formula  symmetry  experiment  functional  remark  bulk modulus B_0 [GPa]
tetragonal ordered Mg0.25Cd0.25Zn0.5S  #121  -  PBEsol  -  68
rhombohedral La2IrAg  #166  -  SevenNet-0 (machine-learned potential)  -  58
rhombohedral CoCuO3  #148  -  r2SCAN  -  229
monoclinic ZrSi2  #11  -  PET-OMAD-S (machine-learned potential)  -  126
monoclinic ordered LuCuCoAs0.5P1.5  #5  -  SevenNet-l3i5 (machine-learned potential)  -  129
HgVO3  P-1  -  rev-vdW-DF2  -  40
AgZnInTe3  Cm  -  PET-OMat-S (machine-learned potential)  -  37
tetragonal In4SiCS2  #121  -  LDA  -  71
tetragonal ordered Rb0.5K0.5MgBi  #99  -  PBEsol  -  20
Ti2CoAl  R3m  -  EAM (force field)  doubtful: it relaxed to a cell whose proportions differ from the given one's by over 8%  99
monoclinic ordered Cu2Zn0.5Cd0.5GeTe4  #5  -  PET-MAD-S 1.6 (machine-learned potential)  -  50
monoclinic Pd2Au8Al  #12  -  EAM (force field)  -  157
MoRh5Ga4  P4/mmm  -  PBEsol  -  230
tetragonal Cs2ZnSnSe4  #121  -  PET-OMat-S (machine-learned potential)  -  17
trigonal V4Cr2Mn3  #164  -  PBEsol  -  258
tetragonal Mn3Fe3Ni4  #123  -  PET-OMat-S (machine-learned potential)  -  108
orthorhombic MoCo2Ni  #69  -  r2SCAN  -  276
NiCu2Ru6  Immm  -  PET-OMat-S (machine-learned potential)  -  233
monoclinic MgYRh2SnSi  #12  -  PET-OMat-S (machine-learned potential)  -  97
ZrAuGa  P63mc  -  PBEsol  -  137
hexagonal Ti6CuAlGa  #174  -  HSE06  -  135
trigonal Li2RuBr6  #162  -  rVV10  -  20
monoclinic PtCd2Ag2  #8  -  PET-OMat-S (machine-learned potential)  -  94
Hf2Ti4In3  C2/m  -  PBEsol  -  112
LiNbFeSn  F-43m  -  SevenNet-l3i5+D3(BJ) (machine-learned potential)  -  192
rhombohedral ordered IrAsTe0.75Se0.25  #146  -  MACE-MPA-0 (machine-learned potential)  -  137
tetragonal Zr3Ag5  #123  -  PBEsol  -  112
TaW5Pt2  P-4m2  -  EAM (force field)  -  271
CaWO4  P2/c  CaWO4 (scheelite, I41/a): bulk modulus = 74 GPa (powder, ADXRD in diamond-anvil cell)  PBEsol  -  82
delafossite CuInO2  -  -  PBEsol  -  135
hexagonal IrZnGa  #189  -  PBEsol  -  175
1T-PtS2  -  -  r²SCAN+D3(BJ)  -  51